Calculated properties

ordered K0.5Li0.5Ta0.5Nb0.5O3 [R3]; PW91; calculated direct gap Eg,dir: 2.582 eV
ordered Mg0.5Zn0.5O [R-3m]; HSEsol; calculated direct gap Eg,dir: 4.010 eV; vs observed: Mg0.5Zn0.5O (alloy, P63mc): band gap 4.5 eV (film)
Mo2Se3Te [P-3m1]; WC; calculated direct gap Eg,dir: 0.908 eV; vs observed: Mo2Se3Te (alloy, P63/mmc): optical gap 1.42 eV (1 layer, photoluminescence peak)
W3MoO12 [Pmm2], -2.4% biaxial strain in the (001) plane; HSE06@PBE; calculated direct gap Eg,dir: 1.957 eV
I6K2PbSn [P4/mmm]; HSE06@PBE; calculated direct gap Eg,dir: 1.278 eV
InGaN2 [P3m1], +2.4% shear strain between [0001] and [1-100]; PBEsol; calculated direct gap Eg,dir: 0.292 eV; vs observed: In0.5Ga0.5N (alloy, wurtzite, P63mc): band gap 1.75 eV (film, 295 K, optical absorption)
3C-SiC [F-43m]; r2SCAN; calculated direct gap Eg,dir: 5.048 eV; vs observed: smallest direct gap 6.0 eV (3C, 298 K)
O6Si2Sn [C222], pressurized to 3 GPa; HSE06@PBE; calculated direct gap Eg,dir: 5.230 eV
ordered In0.5Ga0.25Al0.25Sb [Pmm2], -2% axial strain in the [010] direction; PBE+D3; calculated direct gap Eg,dir: 0.308 eV
O2SnZn [P4mm]; LDA; calculated direct gap Eg,dir: 1.788 eV
M-type lutetium tantalate [C2/c]; HSE03; calculated direct gap Eg,dir: 5.514 eV
ordered Ge0.5Si0.5O2 [C2], -1.2% (001) biaxial strain; HSE06@PBE; calculated direct gap Eg,dir: 6.136 eV
ordered Hg0.25Zn0.75Te [P3m1]; r2SCAN; calculated direct gap Eg,dir: 0.820 eV
zinc-blende ZnO; GW (G0W0 from PBE); calculated direct gap Eg,dir: 1.582 eV; vs observed: band gap 3.27 eV (zinc blende)
KAlMo2O8 (potassium aluminum molybdate) [P-3m1], pressurized to 6 GPa; PBEsol; calculated direct gap Eg,dir: 3.941 eV
SnSi7 [P-43m], +1.5% uniaxial strain along [110], other dimensions held; GLLB-SC; calculated direct gap Eg,dir: 0.439 eV
Li2SiO3 (lithium metasilicate) [Cmc21], -1.2% (001) biaxial strain; r2SCAN; calculated direct gap Eg,dir: 6.456 eV
ordered PbS0.25Se0.5Te0.25 [Pm]; rev-vdW-DF2; calculated direct gap Eg,dir: 0.432 eV
In2GaAlN4 [Pm]; GW (G0W0 from PBE); calculated direct gap Eg,dir: 1.356 eV
ordered Ta0.5Nb0.5SbO5 [Pm]; HSE06; calculated direct gap Eg,dir: 3.753 eV
CPbSiTe [R3m], pressurized to 2 GPa; HSE06@PBE; calculated direct gap Eg,dir: 0.897 eV
ordered Ge0.25Si0.75O2 [Pmmm]; HSE06@PBE; calculated direct gap Eg,dir: 5.979 eV
HfSiO4 [Cmmm], -2.4% biaxial strain in the (100) plane; HSE06@PBE; calculated direct gap Eg,dir: 3.591 eV
NNbO [C2/m]; PBE0@PBE; calculated direct gap Eg,dir: 3.875 eV; vs observed: NNbO (P21/c): band gap 2.1 eV (film)